Calculated properties

Measurements on Na2La2Ti3O10 (I4/mmm) at ambient pressure find a = 3.835, c = 28.574 Å (diffraction). DFT-PBEsol gives Na₂La₂Ti₃O₁₀ (I4/mmm, No. 139) (at 2 GPa) a unit-cell edge length a of 3.815 angstrom, a cell parameter along the c axis of 28.27 angstrom, a crystallographic density Dx of 5.064 g cm⁻³, a mean distance to the closest neighbouring atom of 1.991 angstrom, a shortest bond length from O to its first coordination sphere of 1.737 angstrom and a longest O–neighbour distance in the first coordination sphere of 1.952 angstrom. DFT-PBE predicts that In₄AsPSb₂ (Pm, No. 6) (+2% [100] uniaxial strain) has a unit-cell edge length a of 6.454 angstrom, a b lattice parameter of 4.460 angstrom, a cell parameter along the c axis of 8.956 angstrom, a crystallographic density Dx of 5.208 g cm⁻³, a mean distance to the closest neighbouring atom of 2.687 angstrom and a shortest bond length from In to its first coordination sphere of 2.598 angstrom. DFT-PBE predicts that Ge2SiN4 (P21/m) has a unit-cell edge length a of 7.944 angstrom, a b lattice parameter of 3.047 angstrom, a cell parameter along the c axis of 7.975 angstrom, a crystallographic density Dx of 4.537 g cm⁻³, a mean distance to the closest neighbouring atom of 1.789 angstrom and an angle between the a and c axes of the conventional cell of 119.6 deg. Measurements on unstrained LuF3 (orthorhombic, Pnma) find a density of 8.3 g/cm³ (298 K). DFT-PBE predicts that LuF₃ (P3̄m1, No. 164) (biaxially strained by -1.2% in the (0001) plane) has a unit-cell edge length a of 3.826 angstrom, a cell parameter along the c axis of 4.261 angstrom, a crystallographic density Dx of 7.131 g cm⁻³, a mean distance to the closest neighbouring atom of 2.196 angstrom, a shortest bond length from F to its first coordination sphere of 2.130 angstrom and a longest F–neighbour distance in the first coordination sphere of 2.413 angstrom. PBE+U predicts that V₃Sb₂O₈ (P2₁/c, No. 14) has a unit-cell edge length a of 6.020 angstrom, a b lattice parameter of 9.174 angstrom, a cell parameter along the c axis of 9.191 angstrom and an angle between the a and c axes of the conventional cell of 127.8 deg. DFT-PBE gives TaMoCo3Ni3 (Pm) a unit-cell edge length a of 5.094 angstrom, a b lattice parameter of 4.157 angstrom, a cell parameter along the c axis of 5.138 angstrom, a crystallographic density Dx of 10.99 g cm⁻³, a mean distance to the closest neighbouring atom of 2.497 angstrom and an angle between the a and c axes of the conventional cell of 119.0 deg. DFT (LDA) predicts that SnSiGe₂ (Cm, No. 8) (-1% [100] uniaxial strain) has a unit-cell edge length a of 20.94 angstrom, a b lattice parameter of 4.084 angstrom, a cell parameter along the c axis of 7.086 angstrom, a crystallographic density Dx of 5.081 g cm⁻³, a mean distance to the closest neighbouring atom of 2.437 angstrom and a shortest bond length from Sn to its first coordination sphere of 2.566 angstrom. DFT-r2SCAN predicts that TaNbN (Cm, No. 8) (+0.8% [100] uniaxial strain) has a unit-cell edge length a of 5.342 angstrom, a b lattice parameter of 9.162 angstrom, a cell parameter along the c axis of 4.943 angstrom, a crystallographic density Dx of 11.85 g cm⁻³, a mean distance to the closest neighbouring atom of 2.154 angstrom and a shortest bond length from Ta to its first coordination sphere of 2.144 angstrom.